Calculated properties

r2SCAN+U fit to orders predicts that Fe2UO6 (space group P42/mnm) (transition: Néel) has a Weiss temperature θ from a fit to spin-configuration energies of -516 K, a magnon band width W_mag (fit to spin configurations) of 45 meV and a magnon speed from a fit to the energies of magnetic configurations of 14.8 km s⁻¹.
DFT-PBEsol predicts that Ba2O6PbTe (space group R-3, rhombohedral) has a mass density of 7.31 g/cm³.
r2SCAN+rVV10 predicts that MoN8Si4W (space group P-6m2, hexagonal) has a shear modulus of elasticity of 85 GPa and an elastic modulus of 211 GPa.
DFT-PBE gives Ir2ZrAl (space group P63/mmc) a ΔHf of -0.8 eV/atom.
DFT-PBE gives Cr2KO4 (space group C2/m, monoclinic) a cell volume per atom of 13 A^3/atom.
r2SCAN+rVV10 predicts that AgAuCl6Cs2 (space group P4/mbm, tetragonal) has a mass density of 3.97 g/cm³, a formation energy ΔEcp relative to the most competing phases of 93 meV per atom and a cohesive energy (E_coh) of 2.93 eV/atom.
r2SCAN+rVV10 gives olivine-type lithium zinc iodide a net magnetization of 0.0 μB/atom.
DFT-r2SCAN gives BFN2Sr2 (space group P4/nmm, tetragonal) a net magnetization of 0.0 μB/atom.
GW (G0W0 from r2SCAN) gives K2NiF6 (potassium hexafluoronickelate(IV)) (space group Fm-3m, cubic) a computed electronic band gap of 5.8 eV.
DFT-HSE06 predicts that AgCuFe2Te4 (space group I-42m, tetragonal) has a computed electronic band gap of 0.7 eV.
DFT-PBE gives Cr2Te4Ti (space group C2/m, monoclinic) a ΔHf of -0.4 eV/atom.
DFT-r2SCAN gives Mn2SSe3Sn (space group Amm2, orthorhombic) a ΔHf of -0.7 eV/atom.
HSEsol gives AgBrCl2Rb (space group I4/m, tetragonal) a computed electronic band gap of 0.0 eV.
DFT-r2SCAN gives CrPt2Rh (space group P4/mmm, tetragonal) a max. atomic moment of 2.90 μB, a Js of 0.48 T and a modulus of the electron spin polarization P(EF) of 39 %.
DFT-r2SCAN predicts that As4FeLa2 (space group P2_1, monoclinic) has a max. atomic moment of 2.84 μB, a Js of 0.00 T, a modulus of the electron spin polarization P(EF) of 0.0 % and a ferromagnetic stabilization energy relative to the lowest competing magnetic order of -228 meV per magnetic atom.
DFT-PBE predicts that Ti3Sn (space group Cmcm) has an incompressibility of 116 GPa.
r2SCAN+D4 predicts that AgCSO3F3 (silver triflate) (space group R-3, rhombohedral) has a cell volume per atom of 14 A^3/atom. When AgCSO3F3 (R-3) is measured, the volume is 14.78 Å³/atom (100 K, diffraction).
HSEsol gives CsSnSb (space group P63mc) a net magnetization of 0.0 μB/atom.
r2SCAN+rVV10 gives Ba3C2Ge4 (space group Ibam, orthorhombic) a net magnetization of 0.0 μB/atom.
r2SCAN+rVV10 gives AuTe4Tl (space group P2/c, monoclinic) a cell volume per atom of 34 A^3/atom.
DFT-r2SCAN gives KP (potassium monophosphide) (space group P2_12_12_1, orthorhombic) a ΔHf of -0.6 eV/atom.
DFT-PBE gives Heusler Fe2SiV a cell volume per atom of 11 A^3/atom. As measured, it has a volume of 11.15 Å³/atom (diffraction).
DFT-PBE gives hexagonal FeInO3 a net magnetization of 0.0 μB/atom.
r2SCAN+rVV10 predicts that AcBr5Cs2 (space group Cmcm, orthorhombic) has a mass density of 4.44 g/cm³, a formation energy ΔEcp relative to the most competing phases of 41 meV per atom and a cohesive energy (E_coh) of 3.81 eV/atom.
DFT-r2SCAN predicts that AuCsSb (space group Cmcm, orthorhombic) has a mass density of 6.35 g/cm³, a formation energy ΔEcp relative to the most competing phases of -33 meV per atom and a cohesive energy (E_coh) of 2.78 eV/atom.
DFT-r2SCAN predicts that Ca3Mg (space group Pm-3m) has a net magnetization of 0.0 μB/atom.
DFT-r2SCAN predicts that AgF6NiRb2 (space group Fm-3m, cubic) has a cell volume per atom of 15 A^3/atom.
r2SCAN+rVV10 predicts that F2O3Te2 (space group P-1, triclinic) has a mass density of 5.71 g/cm³, a formation energy ΔEcp relative to the most competing phases of -20 meV per atom and a cohesive energy (E_coh) of 3.76 eV/atom.
DFT-HSE06 predicts that RbSr2InBr6 (space group P21/m) has a computed direct gap Eg^dir of 4.49 eV.
DFT-r2SCAN predicts that B4HfNb (space group P6/mmm, hexagonal) has a mass density of 9.13 g/cm³, a cohesive energy (E_coh) of 7.17 eV/atom and a DOS at the Fermi level of 0.22 per eV per atom.
DFT-PBE predicts that NpOsPt (space group Cm, monoclinic) has a net magnetization of 1.2 μB/atom.
DFT-r2SCAN gives C2N2PtZn (space group C2/c, monoclinic) a net magnetization of 0.0 μB/atom.